DFT results

crystal	symmetry	measured	method	remark	result
Cs3MnF5	No. 193	-	r2SCAN+U	-	largest atom-resolved magnetic moment 4.32 μB; μ_0M_s 0.00 T; energy gain of the FM state over the most stable alternative spin configuration -1 meV per magnetic atom
Li2CoO3	No. 70	-	r2SCAN+U	-	largest atom-resolved magnetic moment 0.94 μB; μ_0M_s 0.00 T; energy gain of the FM state over the most stable alternative spin configuration -5 meV per magnetic atom
ZrCo4Al	No. 216	-	r2SCAN	-	largest atom-resolved magnetic moment 1.59 μB; μ_0M_s 0.80 T; absolute spin polarisation at the Fermi level 51 %; energy gain of the FM state over the most stable alternative spin configuration 43 meV per magnetic atom
Li3Ni2O2F3	I4/mmm	-	B3LYP	-	largest atom-resolved magnetic moment 1.65 μB; μ_0M_s 0.00 T; energy gain of the FM state over the most stable alternative spin configuration -86 meV per magnetic atom
VOCl2	No. 44	-	r2SCAN+U+rVV10	-	largest atom-resolved magnetic moment 0.72 μB; μ_0M_s 0.00 T; energy gain of the FM state over the most stable alternative spin configuration -2 meV per magnetic atom
FeCoSi2	No. 4	-	PBE	-	largest atom-resolved magnetic moment 0.67 μB; μ_0M_s 0.27 T; absolute spin polarisation at the Fermi level 30 %; energy gain of the FM state over the most stable alternative spin configuration 19 meV per magnetic atom
Mn(AsF6)F2	C2/m	-	r2SCAN+U	-	largest atom-resolved magnetic moment 3.16 μB; μ_0M_s 0.00 T; energy gain of the FM state over the most stable alternative spin configuration -1.3 meV per magnetic atom
Ti3V3Ge2B	No. 189	-	r2SCAN	-	largest atom-resolved magnetic moment 0.88 μB; μ_0M_s 0.00 T; absolute spin polarisation at the Fermi level 0.0 %; energy gain of the FM state over the most stable alternative spin configuration -5 meV per magnetic atom
LiFePt2	P4/mmm	-	r2SCAN	-	largest atom-resolved magnetic moment 3.45 μB; μ_0M_s 0.88 T; absolute spin polarisation at the Fermi level 48 %; energy gain of the FM state over the most stable alternative spin configuration 5 meV per magnetic atom
Fe3Sc2Ga3S12	No. 173	-	r2SCAN	the magnetic order is undecided	largest atom-resolved magnetic moment 3.48 μB; μ_0M_s 0.13 T; energy gain of the FM state over the most stable alternative spin configuration -326.9 meV per magnetic atom
CaFe2Co2B4	No. 81	-	r2SCAN	-	largest atom-resolved magnetic moment 1.56 μB; μ_0M_s 0.00 T; absolute spin polarisation at the Fermi level 0.0 %; energy gain of the FM state over the most stable alternative spin configuration -16 meV per magnetic atom
Mn2InO4	No. 74	-	r2SCAN+rVV10	-	largest atom-resolved magnetic moment 3.90 μB; μ_0M_s 0.00 T; energy gain of the FM state over the most stable alternative spin configuration -45.1 meV per magnetic atom
Mn2Mo2O9	No. 148	-	r2SCAN+U	-	largest atom-resolved magnetic moment 3.01 μB; μ_0M_s 0.00 T; energy gain of the FM state over the most stable alternative spin configuration -141 meV per magnetic atom
K2CoMnO4	No. 99	-	r2SCAN	-	largest atom-resolved magnetic moment 3.04 μB; μ_0M_s 0.40 T; absolute spin polarisation at the Fermi level 59 %; energy gain of the FM state over the most stable alternative spin configuration -49 meV per magnetic atom
LiMnF4	No. 13	-	r2SCAN	-	largest atom-resolved magnetic moment 3.22 μB; μ_0M_s 0.00 T; energy gain of the FM state over the most stable alternative spin configuration -1 meV per magnetic atom
MnCr2O6	No. 4	-	r2SCAN+U	-	largest atom-resolved magnetic moment 2.69 μB; μ_0M_s 0.96 T; absolute spin polarisation at the Fermi level 100 %; energy gain of the FM state over the most stable alternative spin configuration 11.6 meV per magnetic atom
KPdCrF6	No. 163	-	r2SCAN+U	the magnetic order is undecided	largest atom-resolved magnetic moment 2.41 μB; μ_0M_s 0.08 T; energy gain of the FM state over the most stable alternative spin configuration -8 meV per magnetic atom
Li4UZrN4	No. 12	-	r2SCAN	-	largest atom-resolved magnetic moment 1.41 μB; μ_0M_s 0.00 T; absolute spin polarisation at the Fermi level 0.0 %; energy gain of the FM state over the most stable alternative spin configuration -4 meV per magnetic atom
ScMn6GaSn5	No. 187	-	r2SCAN	the magnetic order is undecided	largest atom-resolved magnetic moment 3.57 μB; μ_0M_s 0.00 T; absolute spin polarisation at the Fermi level 0.0 %; energy gain of the FM state over the most stable alternative spin configuration -3 meV per magnetic atom
CsRbNi2F6	No. 123	-	r2SCAN+U	-	largest atom-resolved magnetic moment 1.76 μB; μ_0M_s 0.00 T; energy gain of the FM state over the most stable alternative spin configuration -56 meV per magnetic atom
Li3Co5O8	No. 12	-	r2SCAN+U	-	largest atom-resolved magnetic moment 0.94 μB; μ_0M_s 0.17 T; energy gain of the FM state over the most stable alternative spin configuration 4 meV per magnetic atom
MnNb2O6	No. 12	-	r2SCAN+U	-	largest atom-resolved magnetic moment 4.19 μB; μ_0M_s 0.00 T; energy gain of the FM state over the most stable alternative spin configuration -2 meV per magnetic atom
Ni12Al	No. 148	-	r2SCAN	-	largest atom-resolved magnetic moment 0.69 μB; μ_0M_s 0.61 T; absolute spin polarisation at the Fermi level 64 %; energy gain of the FM state over the most stable alternative spin configuration 57 meV per magnetic atom
K3NiF6	C2/m	-	r2SCAN+U	the magnetic order is undecided	largest atom-resolved magnetic moment 0.90 μB; μ_0M_s 0.07 T; energy gain of the FM state over the most stable alternative spin configuration 0.0 meV per magnetic atom
Cs10Ag5F16	No. 87	-	r2SCAN	the magnetic order is undecided	largest atom-resolved magnetic moment 0.49 μB; μ_0M_s 0.02 T; energy gain of the FM state over the most stable alternative spin configuration 0.0 meV per magnetic atom
LiMnO2	Pmmn	ordered moment = 3.69 μB (for Mn, at 11 K, by neutron diffraction, on a powder)	r2SCANh	-	largest atom-resolved magnetic moment 3.23 μB; μ_0M_s 0.00 T; energy gain of the FM state over the most stable alternative spin configuration -104 meV per magnetic atom
LuThMn2C2	No. 93	-	PBE	-	largest atom-resolved magnetic moment 2.25 μB; μ_0M_s 0.00 T; absolute spin polarisation at the Fermi level 0.0 %; energy gain of the FM state over the most stable alternative spin configuration -68 meV per magnetic atom
Mn2Co3Ge	No. 164	-	r2SCAN	-	largest atom-resolved magnetic moment 3.11 μB; μ_0M_s 1.52 T; absolute spin polarisation at the Fermi level 86 %; energy gain of the FM state over the most stable alternative spin configuration 53 meV per magnetic atom
NaCo3CrS5	No. 8	-	r2SCAN	-	largest atom-resolved magnetic moment 2.78 μB; μ_0M_s 0.00 T; energy gain of the FM state over the most stable alternative spin configuration -117 meV per magnetic atom
Mn(OH)4	No. 7	-	r2SCAN+rVV10	-	largest atom-resolved magnetic moment 2.42 μB; μ_0M_s 0.00 T; energy gain of the FM state over the most stable alternative spin configuration -14 meV per magnetic atom
BaCuSi2O6	No. 69	-	r2SCAN	-	largest atom-resolved magnetic moment 0.69 μB; μ_0M_s 0.00 T; energy gain of the FM state over the most stable alternative spin configuration -4 meV per magnetic atom
NiMn2TiO6	No. 146	-	r2SCAN+rVV10	-	largest atom-resolved magnetic moment 3.92 μB; μ_0M_s 0.00 T; energy gain of the FM state over the most stable alternative spin configuration -83 meV per magnetic atom